{"compound": "tetragonal RbZnSb2", "space_group": "No. 129", "method": "r2SCAN+rVV10", "density [g/cm³]": 5.17, "energy above competing phases [meV/atom]": 54, "cohesive energy [eV/atom]": 2.34, "states at Fermi level [per eV per atom]": 0.29}
{"compound": "orthorhombic La2GeI2", "space_group": "No. 59", "method": "HSE06", "calculated least direct gap [eV]": 0.52}
{"compound": "tetragonal La2Ti3O9", "space_group": "No. 123", "method": "r2SCAN+U", "magnetic moment [μB/atom]": 0.00}
{"compound": "olivine LiFeAsO4", "method": "r2SCAN+U", "largest atomic moment [μB]": 3.45, "magnetisation [T]": 0.00, "lead of parallel spins over the best other order [meV per magnetic atom]": -14}
{"compound": "cubic Ir3Sn", "space_group": "No. 221", "method": "PBE", "bulk modulus [GPa]": 257}
{"compound": "orthorhombic La2MoO6", "space_group": "No. 68", "method": "HSE06", "calculated least direct gap [eV]": 4.12, "expt.": "La2MoO6 (I-42m): band gap = 3.65 eV (powder, absorption edge from reflection spectrum)"}
{"compound": "BiF3", "space_group": "Pnma", "method": "r2SCAN+D4", "magnetic moment [μB/atom]": 0.00}
{"compound": "monoclinic CeCoAl", "space_group": "No. 12", "method": "r2SCAN", "formation energy [eV/atom]": -0.47}
{"compound": "trigonal BeAl2O4", "space_group": "No. 164", "method": "r2SCAN", "formation energy [eV/atom]": -3.17, "expt.": "BeAl2O4 (orthorhombic, Pnma): formation enthalpy = -2301.2 kJ/mol (298 K)"}
{"compound": "NiAs-type MoN", "space_group": "No. 194", "system": "non-spin-polarized", "method": "r2SCAN", "formation energy [eV/atom]": -0.48, "expt.": "MoN (phase not stated): formation enthalpy = -70 kJ/mol, or -0.363 eV/atom"}
{"compound": "metamunirite (NaVO3)", "method": "HSE06", "calculated band gap [eV]": 4.65, "expt.": "NaVO3 (C2/c): band gap = 3.1 eV (powder, 295 K, diffuse reflectance)"}
{"compound": "orthorhombic CsZnFeSe3", "space_group": "No. 40", "method": "r2SCAN+rVV10", "density [g/cm³]": 4.79, "cohesive energy [eV/atom]": 3.44}
{"compound": "tetragonal Cs2CoPdF6", "space_group": "No. 123", "method": "r2SCAN+U", "largest atomic moment [μB]": 2.62, "magnetisation [T]": 0.00, "lead of parallel spins over the best other order [meV per magnetic atom]": -151}
{"compound": "BaMn2Ni2As3", "space_group": "P-4m2", "method": "r2SCAN", "calculated band gap [eV]": 0.00}
{"compound": "monoclinic Th2Pa2U", "space_group": "No. 12", "method": "PBE", "magnetic moment [μB/atom]": 0.00}
{"compound": "CsPt4Sb2", "space_group": "I4/mmm", "method": "r2SCAN+rVV10", "formation energy [eV/atom]": -0.09}